First-principles data

When Cu2GeS3 [Imm2] (+4.5% biaxial strain in the (100) plane) is calculated with WC, the theoretical bandgap is 0.00 eV. When unstrained Cu2GeS3 (Cc) is measured, the band gap is 1.65 eV (powder, 295 K, quantum-efficiency edge). We ran SevenNet-l3i5+D3(BJ) (machine-learned potential) on Au2SnF8 [P-1] and found that its lowest optical phonon frequency at Γ (imaginary shown as negative) is 45.80 cm^-1. We ran PBEsol+D3(BJ) on Ga4Se3S [Cm] (+0.75% shear strain between [010] and [100]) and found that its electron effective mass is 0.14 m0. When CuCd6 [R-3] (on the lattice of Ag6Cu) is calculated with PET-MAD-S 1.6 (machine-learned potential), the G_VRH is 18.91 GPa, the Hill Young's modulus E_H is 54.25 GPa, the elastic constant C11 is 170.2 GPa, the elastic constant C12 is 125.6 GPa, the elastic constant C13 is 119.2 GPa and the elastic constant C33 is 174.9 GPa. When Ge2SSe [Pmn21] (-0.8% biaxial strain in the (010) plane) is calculated with r2SCAN+rVV10, the first-shell S bond distance (max.) is 2.442 Å. When CCrMo [P3m1] is calculated with DFT (r2SCAN), the mean atomic volume is 11.2 Å³ per atom. We ran PBEsol+D3(BJ) on Ne [Im-3m] (remark: doubtful) and found that its harmonic mean of the directional hole effective masses is 7.407 m0. When Ga3Al5PAs7 [Pm] is calculated with hybrid DFT (HSE06), the theoretical minimum vertical band gap is 1.949 eV. We ran DFT (PBEsol) on InZnY [P63/mmc] and found that its theoretical bandgap is 0.00 eV. We ran DFT (r2SCAN) on TaNbC2 [P-3m1] (at 8 GPa) and found that its mean atomic volume is 12.7 Å³ per atom. We ran DFT-LDA on Cd6ZnBa [P4/mmm] (-1% biaxial strain in the (110) plane) and found that its N(E) within ~0.2 eV of E_F is 0.446 states/eV per atom, its energy relative to the unstrained structure is 1.161 meV per atom and its mean in-plane stress σ_∥ (positive = tensile) is -0.826 GPa. When Cu2ZrSe2Te [Imm2] is calculated with PET-MAD-S 1.6 (machine-learned potential), the mean atomic volume is 24.7 Å³ per atom.